DFT results

Ru3Pd (Pm-3m)
functional: PET-OMAD-S (machine-learned potential)
bulk modulus K: 290 GPa

Ru2LaP2 (I4/mmm), (101) slab, 11.4 Å film
functional: r²SCAN
N(E) within ~0.2 eV of EF: 0.636 states/eV per atom

NbTaVC3 (Imm2), (010) slab, 8.8 Å film
functional: GGA-PBE
vacuum work function: 3.78 eV

auricupride (Cu3Au), (111) slab, 4.4 Å film
functional: EAM (force field)
E_surf: 1.32 J/m2

trigonal barium disilicide, (11-20) slab, 8.2 Å film
functional: GGA-PBE
E_surf: 0.47 J/m2

Fe (iron) (Fm-3m), (001) slab, 3.4 Å film
functional: GGA-PBE
remark: doubtful
vacuum work function: 4.25 eV
lab value: Fe (Im-3m): work function 4.4 eV ((001) face, approximate value)

NaCl-type tin arsenide, (001) slab, 17.2 Å film
functional: GGA-PBEsol
vacuum work function: 4.37 eV

CuPt-type GaInP2, (11-20) slab, 8.1 Å film
functional: PW91
remark: doubtful: it includes the strain energy of another functional's geometry
E_surf: 0.62 J/m2

rock-salt SiC (Fm-3m), (001) surface, 16.2 Å film
functional: DFT-LDA
vacuum work function: 4.79 eV
lab value: SiC (phase not stated): work function 3.5 eV (apparent (Richardson) work function, thermionic emission)

W2TaGe2Si4 (Cm), (010) slab, 9.2 Å film
functional: r²SCAN
remark: doubtful: it includes the strain energy of another functional's geometry
E_surf: 2.16 J/m2

MoWS3Te (P3m1), neutral Te_Mo, 24-atom cell, from the pure elements
functional: r2SCAN+D3(BJ)
defect formation enthalpy ΔHf: 5.08 eV

Cu2Co3 (Immm), (001) slab, 12.1 Å film
functional: DFT-LDA
vacuum work function: 4.58 eV

sulvanite-type copper niobium sulfide, neutral V_Cu, 32-atom cell, from the pure elements
functional: GGA-PBEsol
defect formation enthalpy ΔHf: 1.24 eV

GeBiSbTe4 (R3m)
functional: rev-vdW-DF2
cell parameter a: 4.326 Å
c-axis length: 41.17 Å
density: 6.823 g cm⁻³
average distance from each atom to its closest neighbor: 3.030 Å
mean spacing of neighbouring layers: 13.72 Å

Ga3TlGe4Te4 (Cm), two-dimensional crystal, 2 layers
functional: PBE+D3(BJ)
remark: doubtful
electron affinity: 4.42 eV

Nb2AsP (Imm2), under +2% of biaxial strain in the (001) plane ({001} on the underlying tetragonal axes)
functional: GGA-PBEsol
N(E) within ~0.4 eV of EF: 0.290 states/eV per atom

NiAl (nickel monoaluminide) (Pmmn), (001) slab, 10.2 Å film
functional: PW91
calculated band gap Eg: 0.00 eV
lab value: bulk NiAl (CsCl structure, Pm-3m): band gap 0 eV (metallic, no gap)

MgCd4ZnS6 (P3m1), neutral S vacancy (site 2 of 6), 36-atom cell, from the pure elements
functional: revPBE
remark: doubtful: it includes the strain energy of another functional's geometry
defect formation enthalpy ΔHf: 2.34 eV

GaIn3S4 (P3m1), Al_In (site 3 of 3), 1 in 12
functional: r2SCAN+rVV10
remark: doubtful: it includes the strain energy of another functional's geometry
energy of substitution: -0.77 eV

Al3BP4 (Cm), (010) slab, 9.3 Å film
functional: GGA-PBE
average distance from each atom to its closest neighbor: 2.163 Å
z_max − z_min of the slab's atomic positions: 8.264 Å
shortest interatomic distance: 1.929 Å

Hg2MgLi4Ge (R3m), (11-20) slab, 9.1 Å film
functional: GGA-PBEsol
average distance from each atom to its closest neighbor: 2.696 Å
z_max − z_min of the slab's atomic positions: 7.599 Å
shortest interatomic distance: 2.583 Å

WSiGe (Pmmn), Re_W (next to 6 Ge and 4 Si), 1 in 8
functional: GGA-PBE
energy of substitution: 0.13 eV

BiCu (P6_3/mmc), Mg_Bi, 1 in 16
functional: GGA-PBEsol
remark: doubtful: the average over energy may be far from the value at the Fermi level itself, and can even change the other way
N(E) within ~0.4 eV of EF: 0.385 states/eV per atom

α-Pd3Nb, (100) slab, 3.9 Å film
functional: SevenNet-0 (machine-learned potential)
E_surf: 1.40 J/m2

RuNiGe2 (P21), (100) surface, 4.7 Å film
functional: GGA-PBEsol
vacuum work function: 4.55 eV

Ge3Si (P-4m2)
functional: GGA-PBE
calculated occupied-unoccupied gap: 0.169 eV

3R-tungsten disulphide, two-dimensional crystal, 2 layers
functional: r2SCAN+rVV10
remark: doubtful
ionization energy: 5.50 eV
lab value: WS2 (R3m): ionisation energy 5.74 eV (film, 1 layer)

BiSb3Se2Te4 (Pm), sheet, 2 layers
functional: PBE+D3(BJ)
energy of cleavage: 0.49 J/m2

NiFe (R-3m), (10-10) surface, 3.6 Å film
functional: DFT-LDA
remark: doubtful: it includes the strain energy of another functional's geometry
E_surf: 3.18 J/m2

Al2Ta3TiC2 (P3m1), neutral V_Ti, 32-atom cell, from the pure elements
functional: GGA-PBEsol
remark: doubtful
defect formation enthalpy ΔHf: 5.04 eV

Pt2Sn2S7Se (P3m1), neutral S_i, 36-atom cell
functional: HSE06@PBE
calculated maximum gap around the Fermi energy: 0.915 eV
calculated occupied-unoccupied gap: 0.915 eV

CuLa3GeSe7 (P6_3), neutral Cu_Se (site 1 of 3), 24-atom cell
functional: GGA-PBE
total spin magnetic moment of the cell: 1 μ_B
largest atomic spin magnetic moment: 0.077 μ_B